Calculated properties

Crystal & Space group & Case & experimental value & Method & Remark & Result \\
\hline
Sc$_{7}$Cu$_{2}$Te$_{2}$ & Imm2 & - & - & r2SCAN & the magnetic order is undecided & net magnetization 0.18 μB per atom \\
Sc5Co2 & C2/c & (312) surface, no spin & - & r2SCAN & - & surface formation energy 1.38 J m⁻² \\
AgV$_{3}$O$_{8}$ & P2$_{1}$/m & - & - & r2SCAN & - & ion-clamped dielectric constant (r²SCAN) 6.29 \\
GdCo$_{3}$Ga$_{2}$ & P6/mmm & - & - & r2SCAN & - & ΔE$_{f}$ -0.29 eV atom⁻¹ \\
Er$_{7}$FeI$_{12}$ & R$\bar{3}$ & - & - & r2SCAN & - & cell volume per atom 36.8 Å³ per atom \\
SrYAgS$_{3}$ & C2/m & - & - & a photodiode's simulation (drift-diffusion, with HSE06's gap and carriers and r2SCAN+rVV10's spectrum) & - & product of 3 dB bandwidth and QE 0.00 GHz; quantum efficiency η at λ = 980 nm 0.00 % \\
(131) Pa$_{2}$Pt surface & Fmmm & - & - & r2SCAN & - & E$_{vac}$ − E$_{F}$ 3.54 eV \\
MnGeF6 & Fm-3m & gap: HSE06, wavelength: 193, thickness: 500 & - & an independent-particle absorption spectrum (r2SCAN+U, shifted to HSE06's gap) & - & calculated absorption onset relative to the band gap 0.76 eV; n at 193 nm 1.61; birefringence at a wavelength of 193 nm 0.136 \\
Ca$_{2}$ZrO$_{4}$ & Pbam & - & - & a photodiode's simulation (drift-diffusion, with HSE06's gap and AMSET on r2SCAN's bands) & - & product of 3 dB bandwidth and QE 0.00 GHz; quantum efficiency η at λ = 266 nm 0.00 % \\
Cu$_{2}$MgSiSe$_{2}$S$_{2}$ & Pmn2$_{1}$ & - & - & HSE06 & - & calculated electronic band gap 2.42 eV \\
KFeF$_{4}$ & Cmcm & - & KFeF4 (Pmn21): volume 15.11 Å³/atom (diffraction) & r2SCAN+U & - & cell volume per atom 15.3 Å³ per atom \\
O1-NiO2 & P-3m1 & - & - & r2SCAN+U+rVV10 & - & largest eigenvalue of κ$_{lat}$ (r2SCAN+U, phonon BTE, T = 300 K) 416.44 W/m-K; κ$_{L}$ enhancement in the isotopically pure crystal at 300 K (r2SCAN+U+vdW) 21.8 % \\